Computed values

Compound & Symmetry & Functional & Average volume per atom [Å^3/atom] & measured \\
\hline
BaSr3Cl8 (barium strontium chloride) & Pm-3m, cubic & r²SCAN+rVV10 & 29 & - \\
CaZrAu2Ga2 intermetallic & P-6m2, hexagonal & r²SCAN & 20 & - \\
NaBi2USe6 & R3 & r²SCAN+rVV10 & 29 & - \\
Ca3Pd4Si4 (calcium palladium silicide) & I-43m, cubic & r²SCAN & 19 & - \\
V5Cu & Cmmm & r²SCAN & 13 & - \\
NiGe3P4 & I-42m, tetragonal & r²SCAN & 19 & - \\
CsBeAsO4 & Pna21, orthorhombic & r²SCAN & 15 & volume = 15.20 Å³/atom (293 K, diffraction) \\
MnSn2S4 (manganese tin sulfide) & Cmmm, orthorhombic & r²SCAN & 22 & - \\
TiNbMoZn intermetallic & P4mm, tetragonal & r²SCAN & 16 & - \\
Rb2LiNp3S8 & P1 & r²SCAN+rVV10 & 30 & - \\
Hf2Ru5B4 (hafnium ruthenium boride) & Pbam, orthorhombic & r²SCAN & 12 & - \\
Li4IBrCl2 & Pmn21, orthorhombic & r²SCAN+rVV10 & 24 & - \\
La8Al intermetallic & I4/mmm, tetragonal & r²SCAN & 34 & - \\
ScCo2Al10 & Cmcm & r²SCAN & 15 & - \\
Ti4CoC2 (titanium cobalt carbide) & Cmcm, orthorhombic & r²SCAN & 12 & - \\
Rb2Mn2C12O12·2H2O & P21/c, monoclinic & r²SCAN+rVV10 & 11 & - \\